How well do first-principles methods describe Rh6B2Sn5 (P-62m)?

### Lattice constant a
| source | value | notes |
|---|---|---|
| PBEsol | 6.58 Å | calculated |
| experiment | 6.548 Å | - |

### Volume
| source | value | notes |
|---|---|---|
| PBE | 16.62 Å³/atom | calculated |
| r2SCAN | 16.21 Å³/atom | calculated |
| PBEsol | 16 Å³/atom | calculated |
| SevenNet-l3i5 (machine-learned potential) | 16.74 Å³/atom | calculated |
| experiment | 15.92 Å³/atom | diffraction |

### Lattice constant c
| source | value | notes |
|---|---|---|
| PBEsol | 5.548 Å | calculated |
| experiment | 5.573 Å | - |